Crystal, Symmetry, System, Method, Remark, Result, observed
BaAg2GeS4, I-42m, -, DFT-HSE06, -, calculated least direct gap 2.17 eV, -
HfTi5C4, C2/m, -, DFT-r2SCAN, -, volume 12.7 Å³ per atom, -
Ba13LaAcSn13O42, P1, -, B3LYP, -, formation energy -2.37 eV per atom, -
SrZnPF, P4/nmm, -, DFT-r2SCAN, -, volume 18.1 Å³ per atom, volume 18.31 Å³/atom (diffraction)
Y24UMo3O48, R-3, -, DFT-r2SCAN, -, volume 13.6 Å³ per atom, -
Ti18Ta2O41, C2, -, r²SCAN+U, -, net magnetic moment 0.00 μB per atom, -
Ga2GeTe2, P-3m1, -, r²SCAN+rVV10, -, net magnetic moment 0.00 μB per atom, -
AgW19Te6Se32, R3, -, r²SCAN+rVV10, the magnetic order is undecided, net magnetic moment 0.01 μB per atom, -
KCa2Y2Os6Si6, I4/mmm, -, DFT-r2SCAN, -, volume 21.0 Å³ per atom, -
Ba3Ge2Se2, P2/c, -, DFT-r2SCAN, -, volume 36.8 Å³ per atom, -
Sc3NbP4, Pm-3m, (100) surface, DFT-r2SCAN, -, surface energy 0.74 J/m², -
GdAl31O48, P1, -, DFT-r2SCAN, the magnetic order is undecided, net magnetic moment 0.09 μB per atom, -
NaB3N, P-3m1, Va_N^{0}, DFT-r2SCAN, -, change of the net moment by a vacancy 0.00 μB, -
K2Li2NbAlAs4, C222, -, DFT-r2SCAN, -, formation energy -0.70 eV per atom, -
Li2Ni2Ga3, R-3m, -, DFT-r2SCAN, -, shear modulus 35 GPa; Young's modulus 89 GPa, -
Al2CO, Pna2_1, -, DFT-r2SCAN, -, density 3.06 g/cm³; energy above competing phases 82 meV/atom; cohesive energy 5.84 eV/atom, "Al2CO (wurtzite, P63mc): density 3.09 g/cm³ (X-ray density)"